Calculations on CoCu4Al2 (I4mm) with BEEF-vdW yield a cell volume per atom of 13.1 Å^3/atom.
With DFT-r2SCAN, we obtain for Co2PdSc4Zn (R-3m) (alternating spin-up and spin-down (0001) planes) (remark: doubtful: it includes the strain energy of another functional's geometry) an energy difference ΔE relative to the calculation started from ferromagnetic (FM) order of 90.24 meV per Co atom.
Calculations on BaReF6 (R-3m) with SevenNet-0 (machine-learned potential) (remark: without LO-TO splitting) yield a highest phonon wavenumber at q = 0 (without LO–TO splitting) of 584 cm⁻¹.
Calculations on Rh4NiCu5 (P3m1) with DFT-PBEsol yield a formation energy from the elements of 0.08 eV per atom.
Calculations on FeP2Ta6 (P-62m) with DFT-PBEsol yield an incompressibility of 238 GPa.
With DFT (LDA), we obtain for Pb2CdCl6 (P-31m) an electron band mass of 0.61 m0.
Calculations on V2CrSi6 (C222) with BEEF-vdW yield a formation energy from the elements of -0.42 eV per atom.
With DFT-r2SCAN, we obtain for AlCr3Mo4Nb8 (Pm-3m) (using the Nb8Ta3AlMo4 cell parameters) an optical reflectivity at a wavelength of 589 nm of 57.06 %, a real part of the complex refractive index at 589 nm of 4.171, an extinction coefficient at 589 nm of 3.480, a real part of the complex refractive index at 193 nm of 0.786 and an extinction coefficient at 193 nm of 2.592.
With DFT (LDA), we obtain for HfPd (P4/nmm) (-3% (110) biaxial strain) an average DOS within approximately ±0.2 eV of the Fermi level of 0.813 states/eV per atom and an average electron speed at the Fermi level of 2.969 10⁵ m/s.
Calculations on RbAg2TlSe2 (P-3m1) (P-3m1 order with 25% unlike pairs) with B3PW91 yield a calculated band-gap energy of 1.19 eV.
With MS1, we obtain for Cu4La3Sn4 (I-43m) an optical reflectivity at a wavelength of 589 nm of 60.51 %, a real part of the complex refractive index at 589 nm of 2.769, an extinction coefficient at 589 nm of 3.720, a real part of the complex refractive index at 193 nm of 0.998 and an extinction coefficient at 193 nm of 1.936.
Calculations on BeHg5Te6 (P3m1) with DFT-PBEsol yield a formation energy from the elements of -0.14 eV per atom.
Calculations on zinc tin trioxide (ZnSnO3) (R32) (using the ZnPbO3 cell parameters) with DFT-PBEsol yield a G_H of 35.07 GPa, an isotropic Young's modulus in the Voigt–Reuss–Hill (VRH) scheme of 95.19 GPa, an elastic stiffness constant C11 of 194.4 GPa, an elastic stiffness constant C12 of 101.6 GPa and an elastic stiffness constant C13 of 54.26 GPa.
Calculations on CuLaPb (P63mc) (+1.5% (10-10) biaxial strain) with DFT-HSE06 yield an average DOS within approximately ±0.2 eV of the Fermi level of 0.147 states/eV per atom, a strain-induced change in total energy of 3.933 meV per atom and an average of the two in-plane principal stresses (tension taken as positive) of 1.613 GPa.
Calculations on ZrSi2 (Cmcm) with DFT-HSE06 yield a Θ_D (elastic) of 603.8 K. Experiment gives it a Debye temperature of 678 K.
With DFT-PBEsol, we obtain for W2Fe3Si (P63/mmc) (spins parallel) a highest spin magnetic moment among all atomic sites of 1.369 Bohr magnetons, an average DOS within approximately ±0.4 eV of the Fermi level of 1.105 states/eV per atom and a spin polarization near the Fermi level of -29.43 %.
Calculations on Mn6STe5 (R32) with MS1 (remark: not the ground state; doubtful: it relaxed to a cell whose proportions differ from the given one's by over 8%) yield a cell volume per atom of 23.6 Å^3/atom.
Calculations on Br2Ca3ClP (P4/mmm) with DFT-r2SCAN yield a cell volume per atom of 28.1 Å^3/atom.
With DFT-HSE06, we obtain for C12H36Cl12O6S6Tc3 (P-1) (at 3 GPa) (remark: doubtful) an electron band mass of 4.54 m0.
With HSE06+D3, we obtain for Al2C6Cl10N2S4 (P-1) (uniaxially strained by -2% along [001]) a cell volume per atom of 23.1 Å^3/atom. Experimentally, unstrained Al2C6Cl10N2S4 (P-1) has a volume of 22.63 Å³/atom (293 K, diffraction).
With DFT (LDA), we obtain for FHLa2Te2 (P-6m2) a formation energy from the elements of -2.12 eV per atom.
With DFT-r2SCAN, we obtain for Cd4Zn2S3Te3 (P3m1) a cell volume per atom of 27.8 Å^3/atom.
Calculations on CoIrSc6 (I4/mmm) with PBEsol+DMFT yield a long-time d-shell moment in the paramagnet (maximum over sites) of 0.624 Bohr magnetons, a maximum instantaneous local moment of a d shell of 1.494 Bohr magnetons and a quasiparticle mass renormalisation of 1.233.
Calculations on AgAl15Mo3Ni2 (Cm) with EAM (force field) (remark: doubtful: it relaxed to a cell whose proportions differ from the given one's by over 8%; without LO-TO splitting) yield a highest phonon wavenumber at q = 0 (without LO–TO splitting) of 285 cm⁻¹.